Q: What does HSE06 give for a neutral Naᵢ center in KNaTeBr₆ in P312 (27-atom cell, from the pure elements) (remark: doubtful: it includes the strain energy of another functional's geometry)?
A: The ΔE_f is -1.32 eV.

Q: What does HSE06 give for the (110) surface of Cs2InCrI6 in Fm-3m (12.5 Å film) (remark: not the ground state)?
A: The computed band gap E_g is 0.93 eV.

Task: estimate the PBEsol result for a (110)-oriented fluorite-type HgF₂ surface (3.9 Å film).
Answer: surface energy per unit area 0.36 J/m^2

Q: What does DD-PBE0 give for Cs2ZnSnTe4 in I-42m?
A: The computed max. energy gap near E_F is 1.877 eV and the computed HOMO-LUMO gap is 1.877 eV.

Task: estimate the HSEsol result for a thin film exposing the (001) face of Au₅Ag₆Ga (about 12 Å thick ({110} on the underlying tetragonal axes), with Li for the outermost Ag).
Answer: computed band gap E_g 0.00 eV

Task: estimate the r2SCAN result for a neutral Zn_Cu center in HfCuZn in P-6m2 (36-atom cell).
Answer: DOS within ~0.4 eV of E_F 0.684 states/eV per atom

Q: What does HISS give for the (100) surface of Na4GaI5 in C2/m (6.6 Å film)?
A: The computed band gap E_g is 3.51 eV.

Q: What does MACE-MPA-0 (machine-learned potential) give for a Pt_Ru center in LaRuSi₂ in P2₁/m (1 in 8)?
A: The substitution energy E_sub is -0.46 eV.

Q: What does HSE06 give for Na₂CdSiSe₄ in I-42m?
A: The V/N is 24.1 Å³ per atom.

Task: estimate the SevenNet-l3i5 (machine-learned potential) result for a (101)-oriented Fe₃Co₂ surface in P4/mmm (11.0 Å film).
Answer: surface energy per unit area 2.81 J/m^2

Task: estimate the PBEsol result for Rb₂KCoH₆ in Fm-3m.
Answer: Voigt–Reuss–Hill shear modulus 17.24 GPa, isotropic Young's modulus in the Voigt–Reuss–Hill (VRH) scheme 42.51 GPa, elastic stiffness constant C11 48.99 GPa, elastic stiffness constant C12 15.31 GPa and elastic stiffness constant C44 17.50 GPa

Q: What does r2SCAN+D3(BJ)-ATM give for a Cd_In center in ordered In₀.₂Al₀.₈P in I-4m2 (1 in 5) (remark: doubtful: it includes the strain energy of another functional's geometry)?
A: The substitution energy E_sub is 1.38 eV.

Q: What does PBEsol give for a neutral H vacancy in SrPtH4 in Immm (36-atom cell)?
A: The max. atomic spin moment m_s is 0.283 μB.

Task: estimate the PET-OMat-S (machine-learned potential) result for a neutral Cuᵢ center in TlGeSbBr₆ in P312 (27-atom cell, from the pure elements).
Answer: ΔE_f 1.71 eV

Task: estimate the r2SCAN result for a (110)-oriented CoNi₃ surface in P4/mmm (6.9 Å film).
Answer: net magnetization 1.02 μB per atom

Q: What does r2SCAN give for a neutral Ag_P center (3-fold site) in Ca₃Ag₂Zn₂P₄ in P-3m1 (33-atom cell)?
A: The DOS within ~0.4 eV of E_F is 0.231 states/eV per atom.

Q: What does PBEsol give for the (11-20) surface of Ru4Rh3Ni in P-6m2 (5.4 Å film)?
A: The surface energy per unit area is 3.32 J/m^2.

Task: estimate the PBEsol result for a (100)-oriented Au₂CuIn surface in I4/mmm (8.3 Å film).
Answer: surface energy per unit area 1.00 J/m^2

Task: estimate the r2SCAN result for double perovskite Sr₂CeIrO₆.
Answer: net magnetization 0.10 μB per atom

Q: What does r2SCAN give for a C_N center (site 3 of 6) in ordered Zr₀.₅Ti₀.₅N in P4mm (1 in 24)?
A: The substitution energy E_sub is 1.72 eV.

Task: estimate the HSE06 result for a (001)-oriented HfFeGe surface in P4/nmm (6.2 Å film).
Answer: EA 2.98 eV

Task: estimate the r2SCAN result for ScZr5Ru4 in P4/mmm.
Answer: lattice parameter a 3.270 Å, c lattice constant 17.28 Å, ρ_calc 8.136 g/cm3, average nearest-neighbour interatomic distance 2.857 Å and min. internuclear distance 2.820 Å

Q: What does PBEsol give for GdAu₂Si₂ in I4/mmm?
A: The V/N is 18.2 Å³ per atom.
In experiments on it, the volume is 18.30 Å³/atom (diffraction).

Q: What does SCAN+rVV10 give for a (11-20)-oriented ZnIn₄P₄S surface in R3m (6.2 Å film)?
A: The ionisation energy is 5.49 eV.